As measured, Ba2CaWO6 (I4/m) has a volume of 14.76 Å³/atom (diffraction). Within r2SCAN, tetragonal barium calcium tungstate (Ba<sub>2</sub>CaWO<sub>6</sub>) (I4/m) is found to have a volume per atom of 14.8 Å3/atom. Within r2SCAN, Fe2OCl4 (P21/m) is found to have a volume per atom of 22.3 Å3/atom.